DFT results

[PBE+D3(BJ)] hexagonal LiNbNCl [P6̄m2], +0.8% biaxial strain in the (0001) plane: cell parameter a = 3.082 Å, cell length c = 12.50 Å, volumetric mass density = 4.820 g cm⁻³, mean distance to the closest neighbouring atom = 2.245 Å, shortest Cl–neighbor distance in the first coordination shell = 2.571 Å, distance from Cl to its farthest first-shell neighbor = 2.571 Å
[GGA-PBE] orthorhombic Sc₂InN₃ [Immm], -2.4% uniaxial strain along [100]: cell parameter a = 3.172 Å, b-axis lattice constant = 4.621 Å, cell length c = 9.697 Å, volumetric mass density = 5.766 g cm⁻³, mean distance to the closest neighbouring atom = 2.230 Å, shortest In–neighbor distance in the first coordination shell = 2.311 Å
[MACE-MPA-0 (machine-learned potential)] orthorhombic NbRu₃O₈ [Cmmm], -4.5% uniaxial strain along [100]: strain-induced change in total energy = 16.16 meV atom⁻¹, uniaxial stress σ (positive in tension) = -10.76 GPa
[LAK] rhombohedral ZnSnO₃ (zinc metastannate) [R32]: theoretical VBM–CBM gap = 2.02 eV; vs expt.: ZnSnO3 (phase not stated): band gap 3.5 eV (1e+20 carriers per cm³)
[PET-MAD-S 1.6 (machine-learned potential)] delta′-Ti2N [I41/amd], -0.8% biaxial strain in the (001) plane: strain-induced change in total energy = 2.064 meV atom⁻¹, average in-plane stress (σxx + σyy)/2 (tensile > 0) = -3.342 GPa
[GGA-PBEsol] tetragonal SrBaPb₂S₆ [I4̄2m], at 2 GPa: cell parameter a = 6.817 Å, cell length c = 11.46 Å, volumetric mass density = 5.184 g cm⁻³, mean distance to the closest neighbouring atom = 2.577 Å, shortest Ba–neighbor distance in the first coordination shell = 3.134 Å, distance from Ba to its farthest first-shell neighbor = 3.409 Å
[Tersoff (force field)] BN (boron nitride), two-dimensional structure, +3% biaxial strain in its plane: lowest optical phonon frequency at Γ (imaginary shown as negative) = 896.0 cm⁻¹
[MACE-MPA-0 (machine-learned potential)] rhombohedral ordered Cd₀.₇₅Hg₀.₂₅Se [R3̄m]: formation enthalpy = -0.37 eV per atom
[vdW-DF-C09] monoclinic Hf₃ZrS₆Se₂ [Cm], +2.4% biaxial strain in the (100) plane: theoretical minimum direct band gap = 0.701 eV
[rev-vdW-DF2] hexagonal BAs (boron arsenide) [P6₃/mmc], -1% biaxial strain in the (0001) plane: volume per atom = 17.8 Å³ per atom; vs expt.: unstrained BAs (F-43m): volume 13.63 Å³/atom (diffraction)
[r2SCAN meta-GGA] pyrochlore Lu₂Zr₂O₇ [Fd3̄m]: theoretical minimum direct band gap = 2.894 eV
[GGA-PBE] monoclinic Sn₂Ge₂SeTe₃ [Cm], +1.6% uniaxial strain along [001]: average electron effective mass = 0.15 m0
[SevenNet-l3i5 (machine-learned potential)] VGeGa [Fdd2]: volume per atom = 14.7 Å³ per atom
[rev-vdW-DF2] hexagonal TiMoSe₄ [P6̄m2]: formation enthalpy = -0.84 eV per atom
[GGA-PBE] orthorhombic Li₂AgAlN₂ [Pmn2₁]: distance from Ag to its farthest first-shell neighbor = 2.999 Å
[rev-vdW-DF2] monoclinic Al₃V₃N₈ [Pm]: directional harmonic mean hole mass ⟨1/mh*⟩⁻¹ = 2.623 m0
[GGA-PBEsol] tetragonal ordered Hf₀.₅Zr₀.₅O₂ [P4̄m2], +1.5% biaxial strain in the (001) plane, other dimensions held: εs = 204.5; vs expt.: Hf0.5Zr0.5O2 (alloy): static permittivity 61 (10 nm film, 1 kHz, zero bias, oxygen-deficient (0.1 s ozone dose), mixed orthorhombic/tetragonal, small-signal capacitance)
[GGA-PBE] cubic Mn₈Fe₇Ni [Pm3̄m]: magnetic moment per atom = 1.64 μ_B/atom
[GGA-PBE] tetragonal GeWO₅ [I4mm], at 6 GPa: volume per atom = 15.7 Å³ per atom
[PBE+U] trigonal K₂Mn₂Sn₂O₇ [P3̄1m]: cell parameter a = 5.624 Å, cell length c = 7.245 Å
[vdW-DF-cx] monoclinic YAl₃O₆ [C2/m], -3.6% biaxial strain in the (001) plane, other dimensions held (remark: doubtful): directional harmonic mean hole mass ⟨1/mh*⟩⁻¹ = 1.418 m0
[GGA-PBEsol] LiAsSe2 [P4/mmm]: formation enthalpy = -0.49 eV per atom
[WC] cubic Sc₃TiN₄ [Pm3̄m] (remark: doubtful): DOS within ~0.2 eV of EF = 0.160 states/eV per atom
[GGA-PBE] cubic K₂InCoF₆ [Fm3̄m]: volume per atom = 16.1 Å³ per atom
[MACE-MPA-0+D3(BJ) (machine-learned potential)] monoclinic TaNb₂P₃ [Cm], -1.5% uniaxial strain along [010]: strain-induced change in total energy = 3.585 meV atom⁻¹, uniaxial stress σ (positive in tension) = -5.106 GPa
[GGA-PBEsol] rhombohedral InScAl₂N₄ [R3̄m]: formation enthalpy = -1.08 eV per atom
[GGA-PBEsol] trigonal Nb₂Ge [P3̄m1]: orientationally averaged ρλ figure of merit = 10.88 10⁻¹⁶ Ω m², bulk resistivity × MFP, basal plane = 10.98 10⁻¹⁶ Ω m², ρλ along the c-axis = 10.68 10⁻¹⁶ Ω m², Hill-averaged Poisson ratio = 0.382, vL (polycrystal) = 5.170 km/s, S-wave velocity of the polycrystalline material = 2.262 km/s
[GGA-PBEsol] rhombohedral ScInGa₂O₆ [R3], +1.5% biaxial strain in the (0001) plane (remark: doubtful): directional harmonic mean hole mass ⟨1/mh*⟩⁻¹ = 1.978 m0
[HSE06@PBE] monoclinic GeSi₂O₆ [C2], -2% biaxial strain in the (001) plane: theoretical VBM–CBM gap = 6.56 eV
[MS2] cubic Sr₂PbNbO₆ [Fm3̄m]: DOS within ~0.2 eV of EF = 0.182 states/eV per atom
[GGA-PBE] tetragonal MgGd₂Ge₂ [P4/mbm], +1.5% uniaxial strain along [001]: magnetic moment per atom = 2.83 μ_B/atom
[GGA-PBE] monoclinic TaSnS₄ [P2/m]: DOS within ~0.2 eV of EF = 0.407 states/eV per atom